Experiment gives unstrained GaS (P63/mmc) a volume of 21.57 Å³/atom (diffraction). rhombohedral gallium(II) sulfide (R-3m) (+2.4% [11-20] uniaxial strain) was studied in rev-vdW-DF2, where its volume equals 22.1 Å³ per atom.
PtMoSe4 (C2/m) was studied in GFN1-xTB (tight binding) (remark: doubtful: it relaxed to a cell whose proportions differ from the given one's by over 8%), where its lowest optical phonon at the zone centre (negative if imaginary) equals -103.2 cm⁻¹.
trigonal Cr4VSe8 (P-3m1) was studied in mBEEF, where its density of states within about 0.4 eV of the Fermi level equals 0.366 states/eV per atom, its spin polarisation near the Fermi level equals 80.80 % and its largest spin moment on one atom equals 3.082 μB.
Within PET-OMat-S (machine-learned potential), trigonal HfTi2C2 (P3m1) is found to have a volume of 13.4 Å³ per atom.
Within HSE, orthorhombic Cu2CoI4 (Fmm2) (under biaxial strain of +0.75% in the (001) plane) is found to have a net magnetic moment of 0.00 μB per atom.
tetragonal ZnSn3O4 (I4mm) was studied in r2SCAN+D3(BJ), where its volume equals 16.7 Å³ per atom.
Within MVS, orthorhombic Y6AgIn5 (Cmmm) is found to have a computed band gap of 0.00 eV.
Within LAK, Mn2AlPt (P4/mmm) (remark: not the ground state) is found to have a net magnetic moment of 1.88 μB per atom.
monoclinic Pb2Ge3HgTe6 (C2/m) was studied in HSE, where its computed band gap equals 0.00 eV.
rhombohedral B5AlN4Sb2 (R3) was studied in SCAN (remark: doubtful: it includes the strain energy of another functional's geometry), where its formation energy equals -0.08 eV per atom.
AlBSb2 (R3m) was studied in GGA-PBEsol, where its volume equals 23.4 Å³ per atom.
Within r²SCAN, Co4Pd5PtNi2 (P1) (P1 order with 35% unlike pairs) is found to have a volume of 13.2 Å³ per atom.
When HgSe (F-43m) is measured, the volume is 28.07 Å³/atom (diffraction). orthorhombic mercury selenide (Pnma) was studied in r2SCAN+D3(BJ), where its volume equals 27.4 Å³ per atom.
Within r2SCAN+D3(BJ), rhombohedral magnesium thioaluminate (R-3m) is found to have a hole mass (harmonic mean over directions) of 0.966 m_e, a shear modulus (Hill average) of 24.27 GPa, a Young's modulus (Hill average) of 61.19 GPa, an elastic constant C11 of 120.4 GPa and an elastic constant C12 of 43.35 GPa.
Sr2LaRuO6 (P-1) was studied in r²SCAN, where its density equals 5.748 g/cm³, its mean distance to the nearest neighbour equals 2.119 Å, its lattice constant a equals 5.808 Å, its lattice constant b equals 5.880 Å, its lattice constant c equals 5.994 Å and its mean distance from the Sr site to its 12 nearest neighbours equals 2.997 Å.
Within MACE-MPA-0 (machine-learned potential), CsKOsO4 (I-4) is found to have a lowest optical phonon at the zone centre (negative if imaginary) of 56.51 cm⁻¹.
Within GGA-PBEsol, tetragonal TiPdNi2Ge2 (P4mm) is found to have a formation energy of -0.51 eV per atom.
orthorhombic HHgOF (Pmn21) (lattice fixed to that of HCdOF) was studied in HSE, where its computed smallest direct gap equals 1.730 eV.
MgNi2Ga (Pm-3m) was studied in r2SCAN+rVV10, where its volume equals 12.6 Å³ per atom.
cubic TaIr2 (Fd-3m) was studied in revTPSS, where its volume equals 15.7 Å³ per atom.
Within HSE, orthorhombic Y4AsSb2Se (Imma) (Imma site ordering, fraction of unlike pairs = 62%) (remark: doubtful: it includes the strain energy of another functional's geometry) is found to have an energy relative to the P2/m order of 20.47 meV/atom.
Within GGA-PBEsol, orthorhombic B5N4Sb (Imm2) (lattice fixed to that of B5N4As) is found to have a density of states within about 0.2 eV of the Fermi level of 0.102 states/eV per atom.
MnNi5 (Cmmm) was studied in GGA-PBEsol, where its lattice constant a equals 3.484 Å, its lattice constant b equals 10.48 Å, its lattice constant c equals 3.503 Å, its density equals 9.049 g/cm³ and its mean distance to the nearest neighbour equals 2.452 Å.
trigonal TaNbRu4 (P-3m1) (lattice fixed to that of TaNbCo4) was studied in r²SCAN, where its density of states within about 0.4 eV of the Fermi level equals 0.767 states/eV per atom.